First-principles data

CdHgS$_{3}$Zn in P3m1, neutral interstitial Cu, 24-atom supercell by DFT-PBEsol → calculated gap between filled and empty levels 0.000 eV
GaIn$_{2}$Se$_{3}$ in C2/m, neutral Ga monovacancy, 36-atom supercell by r2SCAN+D3(BJ) → net spin moment of the cell 1 μB, largest spin moment on one atom 0.460 μB
CrNi$_{4}$Zr in F-43m by OFR2 (remark: not the ground state) → density of states within about 0.4 eV of the Fermi level 0.977 states/eV per atom, spin polarisation near the Fermi level 6.81 %, largest spin moment on one atom 3.416 μB
ordered ZrTaSe$_{3.75}$S$_{0.25}$ in P3m1 by HISS → density of states within about 0.4 eV of the Fermi level 0.286 states/eV per atom
Au$_{4}$Ba$_{2}$In$_{3}$Sb in P-4m2, neutral Ba monovacancy, 30-atom supercell by DFT-r2SCAN → mean outward shift of the defect site's first shell of neighbours -0.019 Å, largest shift of a host atom 0.258 Å
IrBiSb in P21/c by r2SCAN+D3(BJ)-ATM → volume 23 Å³/atom
VAl12 in Im-3, neutral Al vacancy, 52-atom cell, Al-rich by DFT-HSE06 (remark: doubtful: it includes the strain energy of another functional's geometry) → formation energy 0.8 eV
ordered Hf$_{0.25}$Zr$_{0.5}$Ti$_{0.25}$Te$_{2}$ in P2/m, atomically thin sheet, 1L by MVS (remark: doubtful) → density of states within about 0.2 eV of the Fermi level 0.235 states/eV per atom
stannite Cu$_{2}$SiTe$_{4}$Zn, substitutional vanadium impurity at the Zn site, 1 in every 5 substituted by PBEsol+DMFT → largest lasting moment of a d shell in the paramagnet 3.451 μB, largest instantaneous moment of a d shell 3.599 μB
Al$_{8}$Pt in I4/mmm, substitutional Ir impurity at the Pt site, 1 in every 8 substituted by r2SCAN+rVV10 → density of states within about 0.4 eV of the Fermi level 0.378 states/eV per atom
fergusonite NbO$_{4}$Y in C2/c, substitutional Rh impurity at the Nb site, 1 in every 4 substituted by DFT-HSE06 (remark: doubtful) → calculated widest gap near the Fermi level 1.734 eV [measured: undoped NbO4Y (monoclinic fergusonite, C2/c): band gap = 4.56 eV (powder, 300 K, diffuse reflectance)]
(110)-oriented Ir$_{3}$Ru$_{2}$Zn surface in P4/mmm, t$_{film}$ = 7.6 Å by DFT-PBEsol → density of states within about 0.2 eV of the Fermi level 1.157 states/eV per atom
(11-20)-oriented Au$_{2}$BaLaSn$_{2}$ surface in P-3m1, t$_{film}$ = 7.2 Å by DFT-HSE06 → density of states within about 0.2 eV of the Fermi level 0.472 states/eV per atom
CaCuGe$_{2}$Pt in I-4m2, substitutional Sr impurity at the Ca site, 1 in every 5 substituted by DFT-r2SCAN → substitution energy 0.1 eV
HfNiSi$_{3}$ in Cmmm by DFT-HSE06 → density of states within about 0.2 eV of the Fermi level 0.160 states/eV per atom
HfZrMoZn in P4mm, (110) surface, 11.9 Å film by DFT-HSE06 → density of states within about 0.2 eV of the Fermi level 0.788 states/eV per atom